First-principles data

RPBE run on Pb4SnSe5 (space group I4/mmm, No. 139), biaxially strained by -2% in the (001) plane finished: volume = 30.3 Å³ per atom
GGA-PBE run on rock-salt niobium monocarbide (space group Fm-3m, No. 225), biaxially strained by -0.8% in the (001) plane finished: lowest optical phonon at the zone centre (negative if imaginary) = 505.9 cm⁻¹
rigid-ion Morse (force field) run on ZrGeSi2O8 (space group P3) finished: volume = 20.3 Å³ per atom
r²SCAN run on Hf2Ni3Si4 (space group Cmce), +3% biaxial strain in the (001) plane finished: longest distance from Ni to its first shell of neighbours = 2.870 Å, strain normal to the (001) plane = -1.941 %
GGA-PBE run on Cu (space group Fm-3m) (remark: doubtful) finished: elastic constant C12 = 124.4 GPa [lab value: C12 = 121.4 GPa (cubic, single crystal, 298 K)]
HSE06@PBE run on Li4PbSe2I2 (space group P4/mmm, No. 123), under uniaxial strain of +2.4% in the [100] direction finished: computed band gap = 1.31 eV
GGA-PBE run on VWC2 (space group R-3m, No. 166) finished: density of states within about 0.2 eV of the Fermi level = 0.520 states/eV per atom, mean Fermi velocity = 5.680 10⁵ m/s
revTPSS run on WCoNiSi6 (space group I4mm), at 6 GPa finished: computed band gap = 0.00 eV
HSE06@PBE run on Ge3Si3N8 (space group P-6, No. 174), biaxially strained by +1.6% in the (0001) plane finished: computed smallest direct gap = 4.374 eV
GGA-PBEsol run on antifluorite magnesium plumbide, biaxially strained by -1.5% in the (001) plane (remark: without LO-TO splitting) finished: highest zone-center phonon frequency = 234 cm⁻¹
GGA-PBE run on KO4Cl (space group F-43m, No. 216) finished: volume = 18.5 Å³ per atom [lab value: volume = 17.37 Å³/atom (diffraction)]
GGA-PBEsol run on Ti6GaSn (space group P-6m2, No. 187) (remark: doubtful) finished: density of states within about 0.2 eV of the Fermi level = 0.821 states/eV per atom
GGA-PBEsol run on Ta2O5 (space group Pmmn), +0.75% uniaxial strain along [001] finished: computed band gap = 2.25 eV [lab value: unstrained Ta2O5 (phase not stated): band gap = 4.2 eV (300 K)]
MACE-MPA-0 (machine-learned potential) run on Pb2ZrNbO6 (space group I4mm, No. 107) (remark: without LO-TO splitting) finished: highest zone-center phonon frequency = 699 cm⁻¹
GGA-PBEsol run on GaBP2 (space group R3m), -1.5% biaxial strain in the (0001) plane (remark: without LO-TO splitting) finished: highest zone-center phonon frequency = 723 cm⁻¹
r²SCAN run on half-Heusler ThPtSn (remark: without LO-TO splitting) finished: highest zone-center phonon frequency = 142 cm⁻¹
PET-OMat-S (machine-learned potential) run on Zr2Nb3C2N3 (space group R3m) finished: elastic constant C44 = 165.9 GPa, Poisson's ratio (Hill average) = 0.268, longitudinal speed of sound in a polycrystal = 7.664 km/s, transverse speed of sound in a polycrystal = 4.315 km/s, elastic Debye temperature = 629.7 K
GGA-PBEsol run on AsNbS4 (space group Cm, No. 8) (remark: doubtful: it includes the strain energy of another functional's geometry) finished: formation energy = -0.51 eV per atom
r²SCAN run on B2 HfCo finished: density of states within about 0.2 eV of the Fermi level = 0.390 states/eV per atom, mean Fermi velocity = 5.714 10⁵ m/s, spin polarisation near the Fermi level = 63.55 %, largest spin moment on one atom = 1.418 μB
GFN1-xTB (tight binding) run on Mo3VS8 (space group Pmm2, No. 25), biaxially strained by +0.5% in the (010) plane (remark: doubtful: it relaxed to a cell whose proportions differ from the given one's by over 8%) finished: density of states within about 0.4 eV of the Fermi level = 0.475 states/eV per atom, energy relative to the unstrained cell = 0.492 meV/atom, mean in-plane stress, positive in tension = 0.779 GPa
GGA-PBE run on Ag3SbSe3 (space group R3c, No. 161) finished: density = 6.237 g/cm³, mean distance to the nearest neighbour = 2.573 Å, lattice constant a = 11.53 Å, lattice constant c = 9.462 Å, mean distance from the Sb site to its 3 nearest neighbours = 2.651 Å
r²SCAN run on YLuTa2O8 (space group P2, No. 3), biaxially strained by -2.4% in the (010) plane finished: volume = 11.8 Å³ per atom
PET-OMat-S (machine-learned potential) run on Mn2NiPdSb2 (space group R3m) finished: lowest optical phonon at the zone centre (negative if imaginary) = 76.51 cm⁻¹
LDA run on Hf2SeTe3 (space group P3m1, No. 156), cell parameters taken from W2SeTe3 finished: density of states within about 0.2 eV of the Fermi level = 0.814 states/eV per atom